Calculated properties

Within r²SCAN, Ni2PtCo2(110) surface (I4/mmm, tetragonal) (3.6 Å film) is found to have a DOS spin polarization near EF of -63.91 % and a largest local magnetic moment (spin contribution) of 2.105 μ_B.
Within HSE, a neutral Rh-on-As antisite in Rh2Ni2AsP (P4mm) (24-atom cell) is found to have a DOS spin polarization near EF of -26.80 %, a net spin magnetic moment per cell of 4.736 μ_B and a largest local magnetic moment (spin contribution) of 1.496 μ_B.
Within HSE, Mn substituting for Mo (15-fold site) in Mo4Ni3 (Cmmm) (1 in 16) is found to have a DOS spin polarization near EF of 10.48 %, a net spin magnetic moment per cell of 13.3 μ_B and a largest local magnetic moment (spin contribution) of 4.154 μ_B.
Zn2Fe(001) surface (Cmcm, orthorhombic) (10.5 Å film) was studied in r²SCAN (remark: doubtful), where its DOS spin polarization near EF equals -42.94 %.
B_i⁰ in Ga4Co2Mn (P4/mmm, tetragonal) (28-atom cell) was studied in r2SCAN+rVV10 (remark: doubtful: the run may have ended in a false, metastable or unconverged electronic or spin state), where its DOS spin polarization near EF equals -1.39 % and its net spin magnetic moment per cell equals 2.563 μ_B.
Within r²SCAN, MoCoCaSrO6 (I-4, tetragonal) (remark: doubtful: two programs disagree under PBEsol) is found to have a DOS spin polarization near EF of -97.15 %.
Fe4YSi2(100) surface (P42/mnm, tetragonal) (3.5 Å film) was studied in GGA-PBEsol (remark: doubtful), where its DOS spin polarization near EF equals -3.12 %.
Within r²SCAN, MoVO5 (P4/n, tetragonal) is found to have a DOS spin polarization near EF of 44.14 % and a largest local magnetic moment (spin contribution) of 0.896 μ_B. As measured, it has an ordered moment of 0.41 μB (for V, 2 K, neutron powder diffraction).
Within EV93, Ga3CoZr2(10-10) surface (P63/mmc, hexagonal) (4.5 Å film) (remark: doubtful) is found to have a DOS spin polarization near EF of -4.11 %.
Within r²SCAN, Al_Ni in SnNiMn (F-43m, cubic) (1 in 8) is found to have a DOS spin polarization near EF of -0.93 %, a net spin magnetic moment per cell of 29.74 μ_B and a largest local magnetic moment (spin contribution) of 3.818 μ_B.
Within r²SCAN, Ti_Ta (site 1 of 2) in Cr3Ta4C7 (R3, rhombohedral) (1 in 8) is found to have a DOS spin polarization near EF of 24.74 % and a largest local magnetic moment (spin contribution) of 2.344 μ_B.
Rh4CrTi5(110) surface (P4/mmm, tetragonal) (6.3 Å film) was studied in r²SCAN, where its DOS spin polarization near EF equals 7.88 % and its largest local magnetic moment (spin contribution) equals 3.498 μ_B.
Within BEEF-vdW, Mn_Mg in Sn2Mg (R32, rhombohedral) (1 in 8) is found to have a DOS spin polarization near EF of -3.29 %, a net spin magnetic moment per cell of 3.506 μ_B and a largest local magnetic moment (spin contribution) of 3.603 μ_B.
Within GGA-PBEsol, Au2Ho(001) surface (I4/mmm, tetragonal) (4.5 Å film) is found to have a DOS spin polarization near EF of -78.87 % and a largest local magnetic moment (spin contribution) of 3.530 μ_B.
Within GGA-PBEsol, a thin (110)-oriented layer of HoPO4 (about 10 Å thick, with Se for the outermost O) is found to have a DOS spin polarization near EF of -73.01 % and a largest local magnetic moment (spin contribution) of 3.638 μ_B.
Within r²SCAN, Sn_Bi in Bi2CuY6 (P31m, trigonal) (1 in 6) is found to have a DOS spin polarization near EF of 13.10 % and a largest local magnetic moment (spin contribution) of 0.547 μ_B.
Within HSE, a thin (110)-oriented layer of Al4CoIr5 (about 8 Å thick, with Ni for the outermost Co) (remark: doubtful: the cells may be in different spin or electronic states, so their differences needn't come from the stated change) is found to have a DOS spin polarization near EF of 30.67 %.
Within HSE, Ni_Mn in L12 Pt3Mn (1 in 8) (remark: doubtful) is found to have a DOS spin polarization near EF of 0.46 % and a net spin magnetic moment per cell of 37.32 μ_B.
Within v2-sregTM, Sn substituting for Ga (14-fold site) in CrCo4Ga3 (P4/mmm) (16.7% Sn) (remark: doubtful: the average over energy may be far from the value at the Fermi level itself, and can even change the other way) is found to have a DOS spin polarization near EF of 50.27 %.
Ge substituting for Si (site 2 of 3) in Fe11Si5 (Pm-3m) (1 in 10) was studied in GGA-PBEsol (remark: doubtful: the average over energy may be far from the value at the Fermi level itself, and can even change the other way), where its DOS spin polarization near EF equals 36.66 %.
Ag_Ru (site 5 of 5) in CoRu5 (P-3m1, trigonal) (10% Ag) was studied in HSE (remark: doubtful: the run may have ended in a false, metastable or unconverged electronic or spin state), where its DOS spin polarization near EF equals -6.13 % and its net spin magnetic moment per cell equals 4.199 μ_B.
The (110) surface of IrRhCoAl3 (P4mm) (4.2 Å film) was studied in LDA, where its DOS spin polarization near EF equals -42.81 % and its largest local magnetic moment (spin contribution) equals 0.810 μ_B.
Within HISS, a vanadium substitutional on Au in δ-SnAu (P63/mmc, hexagonal) (1 in 16) is found to have a DOS spin polarization near EF of -2.47 % and a largest local magnetic moment (spin contribution) of 2.861 μ_B.
The (100) surface of CoNi3Al3 (Imm2) (6.6 Å film) was studied in r2SCAN+rVV10, where its DOS spin polarization near EF equals -32.95 % and its largest local magnetic moment (spin contribution) equals 1.889 μ_B.